Compound & Space group & Case & experiment & Theory & Remark & Result \\
\hline
CaSrBaS3 & C2/m & - & - & DFT (PBEsol) & - & relative permittivity ε_r (electronic contribution, averaged over directions) 5.073; static refractive index n(0) averaged over directions 2.252 \\
MgTlBiCl6 & P312 & - & - & hybrid DFT (HSE06) & - & calculated energy gap 4.58 eV \\
BaBO3 & P1 & at a pressure of 4.5 GPa & - & hybrid DFT (HSE06) & - & average volume per atom 14.2 A^3/atom \\
LaK2RbBr6 & R3 & -1% isotropic strain within the (0001) plane & - & WC & - & energy relative to the unstrained structure 0.536 meV/atom; mean in-plane stress (negative in compression) -0.212 GPa \\
Al3Co & Cmcm & - & - & hybrid DFT (HSE06) & - & calculated energy gap 0.00 eV \\
B2PAs & Pmc21 & -1.2% isotropic strain within the (001) plane & - & DFT (r2SCAN) & - & energy relative to the unstrained structure 5.104 meV/atom; mean in-plane stress (negative in compression) -5.533 GPa \\
Ni2Ti & Fd-3m & uniaxial strain ε = -1.6% along [001] & - & hybrid DFT (HSE06) & - & average volume per atom 12.1 A^3/atom \\
Ba2H3Cl & P-3m1 & - & - & SevenNet-0 (machine-learned potential) & without LO-TO splitting & highest phonon wavenumber at q = 0 (without LO–TO splitting) 885 cm^-1 \\
Mo3Ti & Fm-3m & - & - & r²SCAN-L & - & average volume per atom 15.7 A^3/atom \\
K2HgTe2 & I4/mmm & - & - & DFT (r2SCAN) & - & average volume per atom 46.2 A^3/atom \\
β-Sn & - & +1% axial strain along [001] at fixed cross-section & - & r²SCAN-L & - & density of states within about 0.2 eV of the Fermi energy 0.489 states/eV per atom; mean carrier speed at the Fermi energy 12.03 10⁵ m/s; energy relative to the unstrained structure 0.571 meV/atom; axial stress under uniaxial loading (tensile positive) 0.695 GPa \\
Fe2CaSi2 & I4/mmm & +2% axial strain along [100] at fixed cross-section & - & SCAN+rVV10 & - & calculated energy gap 0.00 eV \\
YBa2AsO6 & Fm-3m & - & - & SOGGA & - & Poisson's ratio from the Hill-averaged bulk and shear moduli 0.255; longitudinal sound velocity v_l (polycrystalline) 6.456 km s⁻¹; polycrystalline transverse sound velocity 3.701 km s⁻¹; Debye temperature from elastic constants 514.0 K \\
RuSbAs & Pmn21 & - & - & DFT (r2SCAN) & - & enthalpy of formation -0.35 eV/atom \\
In2Cu3Ti & P4/mmm & - & - & hybrid DFT (HSE06) & doubtful: it includes the strain energy of another functional's geometry & enthalpy of formation -0.03 eV/atom \\
CuLa3Ge3 & Imm2 & -1% isotropic strain within the (001) plane & - & DFT (r2SCAN) & - & average volume per atom 24.7 A^3/atom \\
ordered Ba2Sb0.5P0.5 & Cmcm & - & - & DFT-LDA & doubtful & density of states within about 0.4 eV of the Fermi energy 0.643 states/eV per atom \\
CuZn2Al & Pmm2 & - & - & LDA (VWN) & - & calculated energy gap 0.00 eV \\
ZnCo4Mn3 & R-3m & - & - & DFT (PBEsol) & - & enthalpy of formation 0.00 eV/atom \\
AlYO3 & Imma & uniaxial strain ε = -2% along [100] & - & DD-r²SCANH+SOC & - & calculated smallest valence-to-conduction band gap at the same k-point 7.243 eV \\
Zn2PdTa & P4/mmm & - & - & hybrid DFT (HSE06) & - & average volume per atom 15.1 A^3/atom \\
Sr2Nb2O7 & C2/m & - & Sr2Nb2O7 (Cmc21): volume 13.58 Å³/atom (diffraction) & DFT (r2SCAN) & - & average volume per atom 17.8 A^3/atom \\
Ta2NbCN2 & Cm & - & - & DFT (r2SCAN) & - & average volume per atom 11.0 A^3/atom \\
Sn3S3Se2Te & P3m1 & constrained to the Zr3S3Se2Te lattice & - & rVV10 & - & minimum optical phonon frequency ω_min at the Γ point (imaginary modes negative) 19.96 cm^-1 \\
Ca3BN3 & P4/mmm & - & volume 14.78 Å³/atom (diffraction) & hybrid DFT (HSE06) & - & average volume per atom 14.7 A^3/atom \\
V2CSn & R-3m & - & - & DFT (r2SCAN) & - & average volume per atom 13.7 A^3/atom \\
AgTiMg4 & P4/mmm & - & - & PET-MAD-S 1.6 (machine-learned potential) & - & minimum optical phonon frequency ω_min at the Γ point (imaginary modes negative) 84.14 cm^-1 \\
CsClF6 & R-3 & - & - & DFT (r2SCAN) & - & calculated smallest valence-to-conduction band gap at the same k-point 3.703 eV \\
LiNi2 & P-3m1 & - & - & r²SCAN+rVV10 & - & density of states within about 0.4 eV of the Fermi energy 0.929 states/eV per atom; spin polarization near E_F -69.07 %; largest on-site spin moment 0.653 μB \\
ZnMgPd4Ca4 & C2/m & - & - & DFT (r2SCAN) & - & crystallographic density D_x 5.121 g/cc; average nearest-neighbor distance 2.770 angstrom; cell parameter a 7.230 angstrom; unit-cell edge length b 8.807 angstrom; unit cell dimension c 7.206 angstrom; interaxial angle β in the conventional cell 107.3 ° \\
BaCu2Ni & R3m & - & - & DFT-LDA & - & average volume per atom 18.9 A^3/atom \\
Pd2InCu3 & P4/mmm & - & - & DFT (r2SCAN) & - & average volume per atom 14.2 A^3/atom \\